Calculated properties

Calculations on ordered Cd$_{0.25}$Hg$_{0.5}$Zn$_{0.25}$Te (#115) with HSE06 yield a lattice constant a of 4.562 Å, a lattice constant c of 12.94 Å, a density of 6.716 g/cm³, a mean distance to the nearest neighbour of 2.780 Å, a shortest distance from Zn to its first shell of neighbours of 2.696 Å and a longest distance from Zn to its first shell of neighbours of 2.696 Å.
Calculations on CdFe$_{2}$SiP (#107) with MACE-MPA-0 (machine-learned potential) yield an elastic constant C44 of 11.42 GPa and a Poisson's ratio (Hill average) of 0.395.
Calculations on ScAl2CNO (R-3m) with SevenNet-l3i5+D3(BJ) (machine-learned potential) yield an elastic constant C44 of 116.2 GPa, a Poisson's ratio (Hill average) of 0.239, a longitudinal speed of sound in a polycrystal of 9.668 km/s, a transverse speed of sound in a polycrystal of 5.659 km/s and an elastic Debye temperature of 839.3 K.
With optB86b-vdW, we obtain for ordered Mg$_{0.25}$Cd$_{0.75}$F$_{2}$ (#71) a theoretical band gap of 3.4 eV.
Calculations on CsGeP (#156) with PBEsol yield a bulk modulus of 36 GPa.
With TASK, we obtain for Ag$_{2}$CdPbSe$_{2}$Te$_{2}$ (#42) a density of states within about 0.2 eV of the Fermi level of 0.223 states/eV per atom.
With HSE06, we obtain for SrYGa$_{2}$ (#38) (lattice parameters set to SrCaGa$_{2}$ values) a theoretical band gap of 0.0 eV.
With LDA, we obtain for Mg7Zn (P-6m2) a theoretical band gap of 0.0 eV.
Calculations on cubic hafnium(IV) nitride (#220) (+3% uniaxial deformation along [110]) with r2SCAN (remark: without LO-TO splitting) yield a highest zone-center phonon frequency of 702 cm⁻¹.
Calculations on hexagonal close-packed zirconium (strained +3% in shear between [11$\bar{2}$0] and [0001]) with r2SCAN yield a density of states within about 0.2 eV of the Fermi level of 0.899 states/eV per atom, a mean Fermi velocity of 3.419 10⁵ m/s, a Drude plasma energy (mean over directions) of 4.013 eV, a resistivity times mean free path, ρλ (mean over directions) of 14.29 10⁻¹⁶ Ω m², an energy relative to the unstrained cell of 1.925 meV/atom and a shear stress of 0.909 GPa.
Calculations on ordered In$_{0.5}$Ga$_{0.5}$P$_{0.75}$Sb$_{0.25}$ (#38) with PBEsol yield a lowest optical phonon at the zone centre (negative if imaginary) of 28.80 cm⁻¹.
With PBEsol, we obtain for MgZn4Te2Se3 (Cm) (remark: doubtful) a static dielectric constant of 10.
Calculations on SrCdAsI (#166) with rVV10 yield a mean electron effective mass of 0.11 electron masses.
Calculations on Mg$_{6}$IrAg$_{2}$ (#164) with PET-OMAD-S (machine-learned potential) yield an elastic constant C44 of 14.27 GPa, a Poisson's ratio (Hill average) of 0.360, a longitudinal speed of sound in a polycrystal of 3.840 km/s, a transverse speed of sound in a polycrystal of 1.795 km/s and an elastic Debye temperature of 229.0 K.
Calculations on Sr$_{2}$MgP$_{2}$ (#36) with PBEsol yield a bulk modulus of 47 GPa.
Calculations on ordered W$_{0.625}$Mo$_{0.375}$ (#229) with MACE-MPA-0 (machine-learned potential) yield a volume of 16 Å³ per atom.
Calculations on BeZn$_{3}$S$_{4}$ (#215) (+0.8% uniaxial deformation along [001]) with r2SCAN yield a density of 3.797 g/cm³, a mean distance to the nearest neighbour of 2.215 Å, a shortest distance from S to its first shell of neighbours of 2.148 Å, a longest distance from S to its first shell of neighbours of 2.327 Å and a mean transverse strain of -0.281 %.
With SevenNet-0 (machine-learned potential), we obtain for MgO$_{2}$ (magnesium peroxide) (#205) ((001) in-plane biaxial strain of -4.5%, no out-of-plane cell relaxation) a lowest optical phonon at the zone centre (negative if imaginary) of 143.6 cm⁻¹.
Calculations on Ba$_{2}$SH$_{2}$ (#164) (under 4.5 GPa) with r2SCAN+D3(BJ) (remark: without LO-TO splitting) yield a highest zone-center phonon frequency of 849 cm⁻¹.
With r2SCAN, we obtain for YAgSn$_{2}$S$_{4}$ (#10) a volume of 23 Å³ per atom.
Calculations on HfTi2Hg3 (P4/mmm) with vdW-DF3-opt2 yield a lowest optical phonon at the zone centre (negative if imaginary) of 56.33 cm⁻¹.
With r2SCAN, we obtain for K$_{4}$ZnP$_{2}$ (#166) a volume of 34 Å³ per atom. As measured, it has a volume of 34.53 Å³/atom (diffraction).
Calculations on Ti3Te5Se (R3) with vdW-DF-cx yield a volume of 25 Å³ per atom.
Calculations on Ga$_{2}$Se$_{2}$Te (#71) with vdW-DF3-opt2 yield a formation energy of -0.3 eV per atom.